Calculated properties

crystal	symmetry	theory	V/N [Å³/atom]	observed
YAu8In2 intermetallic	C2/m, No. 12	r²SCAN	19.5	-
rubidium silver plutonium chloride Rb3Ag2PuCl9	C2/m, No. 12	r2SCAN+U	29.7	-
barium yttrium aluminum oxide Ba2YAlO5	P21/c, No. 14	r²SCAN	16.1	-
KFe4HC13O13	Cc, No. 9	r2SCAN+rVV10	13.8	-
Cd3(SeO3)2(SeO4)	P21	r²SCAN	14.4	volume 14.24 Å³/atom (293 K, diffraction)
sodium silver plutonium sulfide Na3AgPu2S6	C2/m, No. 12	r²SCAN	22.5	-
YRuSn intermetallic	P4/nmm, No. 129	r²SCAN	22.8	-
lanthanum platinum sulfide La4PtS7	C2/m, No. 12	r²SCAN	25.0	-